Computed values

compound & space group & theory & mean atomic volume [A^3/atom] & expt. \\
\hline
SiTeZr & P4/nmm & r²SCAN & 23.3 & volume = 21.58 Å³/atom (diffraction) \\